C6H6ClN3O2 (Pc): calculated and measured properties

Volume. In the lab it is 10.72 Å³/atom (293 K, diffraction). Calculations give 9.91 Å³/atom with r2SCAN+rVV10.